Simulation summary

Q: What does evGW@r²SCAN give for Sc3In2GaN6 (P3m1) (+1.12% shear strain between [1-100] and [0001])?
A: The computed smallest direct gap is 2.336 eV.

Task: estimate the TPSS result for Ge4RuP4 (P1) (+3% biaxial strain in the (001) plane, other dimensions held).
Answer: computed smallest direct gap 1.025 eV

Q: What does AM05 give for HgMg<sub>2</sub>SeTe<sub>2</sub> (Cm, no. 8) (on the lattice of Cd2HgSeTe2)?
A: The computed smallest direct gap is 0.962 eV.

Task: estimate the HSE06+D3(BJ) result for MoBr<sub>6</sub> (P-31m, no. 162).
Answer: computed smallest direct gap 0.710 eV

Task: estimate the hybrid DFT (HSE06) result for CdZn4Se4Te (R3m) (at 0.5 GPa).
Answer: computed smallest direct gap 0.681 eV

Task: estimate the hybrid DFT (HSE06) result for NaSbSe<sub>2</sub> (R-3m, no. 166).
Answer: computed smallest direct gap 1.451 eV
In experiments on NaSbSe2 (Fm-3m), the band gap is 1.3 eV (298 K, approximate).

Q: What does hybrid DFT (HSE06) give for MgZn3O4 (Pmmm) (on the lattice of MgCd3O4)?
A: The computed smallest direct gap is 1.847 eV.
Measurements on Mg0.25Zn0.75O (alloy, wurtzite, P63mc) find a band gap of 3.8 eV (film, 300 K, optical absorption).

Task: estimate the TASK result for AlIn<sub>5</sub>P<sub>6</sub> (P3m1, no. 156).
Answer: computed smallest direct gap 2.086 eV

Q: What does DFT (r2SCAN) give for ZnCsI<sub>3</sub> (Cmc2<sub>1</sub>, no. 36) (at 6 GPa)?
A: The computed smallest direct gap is 3.083 eV.

Q: What does GLLB-SC give for ZnSr<sub>2</sub>BaSi<sub>2</sub>O<sub>8</sub> (P-3m1, no. 164) (-0.75% biaxial strain in the (11-20) plane)?
A: The computed smallest direct gap is 7.947 eV.

Task: estimate the hybrid DFT (HSE06) result for AlGaBP<sub>3</sub> (Imm2, no. 44).
Answer: computed smallest direct gap 1.643 eV

Q: What does HISS give for Cd4Zn3S5Te2 (R3m) (+1% biaxial strain in the (0001) plane, other dimensions held)?
A: The computed smallest direct gap is 0.868 eV, the energy relative to the unstrained cell is 1.939 meV/atom and the mean in-plane stress, positive in tension is 1.231 GPa.

Q: What does AM05 give for Al<sub>3</sub>Ga<sub>2</sub>In<sub>2</sub>P<sub>7</sub> (R3m, no. 160)?
A: The computed smallest direct gap is 1.124 eV.

Task: estimate the B1WC result for BaSrZnP2 (Cmc21).
Answer: computed smallest direct gap 1.478 eV

Q: What does hybrid DFT (HSE06) give for ZnPb<sub>2</sub>SeTe<sub>2</sub> (I-4m2, no. 119)?
A: The computed smallest direct gap is 1.381 eV and the hole mass (harmonic mean over directions) is 0.528 m_e.

Task: estimate the hybrid DFT (HSE06) result for TiO<sub>2</sub> (Pna2<sub>1</sub>, no. 33).
Answer: computed smallest direct gap 4.965 eV
In the lab, TiO2 (anatase, I41/amd) shows a smallest direct gap of 3.5 eV.